We ran WC on TiMoCu2 (P-6m2) (on the lattice of TiTaCu2) (remark: doubtful) and found that its mean carrier speed at the Fermi energy is 2.490 10⁵ m/s.
When monocalcium silicate (CaSiO3) (R-3c) is calculated with HSE06@PBE, the computed E_gap is 5.46 eV.
When chalcopyrite silver indium ditelluride is calculated with DFT (PBEsol) (remark: without LO-TO splitting), the highest phonon wavenumber at q = 0 (without LO–TO splitting) is 165 cm⁻¹. Measurements on AgInTe2 (I-42d) find a highest zone-centre phonon of 168 cm⁻¹ (far-infrared reflectivity).
We ran DFT (PBE) on L12 TaCo3 (Pm-3m) (+1% uniaxial strain along [001]) and found that its mean atomic volume is 12.1 A^3/atom. Experiment gives unstrained TaCo3 (Pm-3m) a volume of 12.36 Å³/atom (diffraction).
We ran MACE-MPA-0 (machine-learned potential) on Pd2In3 (P-3m1) and found that its E_f is -0.48 eV atom⁻¹. Measurements on Pd2In3 (P-3m1) find a formation enthalpy of -276.2 kJ/mol (powder, 320 K, liquid-tin solution calorimetry).
We ran WC on rock-salt strontium monoxide and found that its m_h* (harmonic average over directions) is 0.825 m_0.
We ran optB86b-vdW on Ti2VCN2 (I4/mmm) and found that its computed E_gap is 0.00 eV.
When GaBAs2 (P-4m2) is calculated with GW (G0W0 from PBE), the computed E_gap is 0.94 eV.
We ran DFT (PBEsol) on Pd2CuSb (P3m1) and found that its lowest zone-centre optic mode frequency (negative when imaginary) is 67.62 cm⁻¹.
We ran DFT (PBE) on Al2GaN3 (Immm) and found that its CBM effective mass is 0.37 m_0.
When NiAs-type magnesium monosulfide is calculated with DFT (PBEsol) (remark: without LO-TO splitting), the highest phonon wavenumber at q = 0 (without LO–TO splitting) is 410 cm⁻¹. Measurements on MgS (Fm-3m) find a highest zone-centre phonon of 240 cm⁻¹ (infrared spectroscopy).
We ran PET-MAD-S 1.6 (machine-learned potential) on wurtzite AlN (P63mc) (+1% biaxial strain in the (10-10) plane, other dimensions held) and found that its E(ε) − E(0) is 2.958 meV atom⁻¹ and its average in-plane stress (σ_xx + σ_yy)/2 (tensile > 0) is 4.450 GPa.